First-principles data

MgSb2O6 (magnesium antimonate) (P-31m, No. 162) was studied in DFT (PBEsol), where its mean atomic volume equals 12 Å^3/atom. In the lab, MgSb2O6 (P42/mnm) shows a volume of 10.97 Å³/atom (diffraction).
V3Pd6Zn2Cd (Cmmm, No. 65) was studied in r2SCAN meta-GGA, where its mean atomic volume equals 14 Å^3/atom.
ZnS (P63mc) (+0.5% uniaxial strain along [1-100]) was studied in HSE06 hybrid DFT, where its mean atomic volume equals 20 Å^3/atom. Experiment gives unstrained ZnS (16-layer polytype, P63mc) a volume of 19.78 Å³/atom (diffraction).
Ga2B2N2SbAs (Cm, No. 8) was studied in PET-OMat-S (machine-learned potential), where its mean atomic volume equals 14 Å^3/atom.
CaInAlS4 (Cmcm) was studied in PET-MAD-S 1.6 (machine-learned potential), where its mean atomic volume equals 24 Å^3/atom.
ordered Sc0.8Ga0.2N (Immm, No. 71) was studied in DFT (PBEsol), where its mean atomic volume equals 11 Å^3/atom.
MoGeO2 (R-3m, No. 166) was studied in SevenNet-0 (machine-learned potential) (remark: doubtful: it relaxed to a cell whose proportions differ from the given one's by over 8%), where its mean atomic volume equals 14 Å^3/atom.
InCu (P63/mmc, No. 194) (under an applied pressure of 5 GPa) was studied in SOGGA, where its mean atomic volume equals 17 Å^3/atom.
ZrFe2Ga (Fm-3m, No. 225) was studied in r2SCAN meta-GGA, where its mean atomic volume equals 15 Å^3/atom.
LaZrBiO6 (P312) was studied in DFT (PBEsol), where its mean atomic volume equals 15 Å^3/atom.
MgYCuAsP (Cm, No. 8) was studied in DFT-LDA, where its mean atomic volume equals 19 Å^3/atom.
CdVO3 (Cmcm, No. 63) was studied in SOGGA, where its mean atomic volume equals 16 Å^3/atom. Experiment gives CdVO3 (Pnma) a volume of 13.39 Å³/atom (diffraction).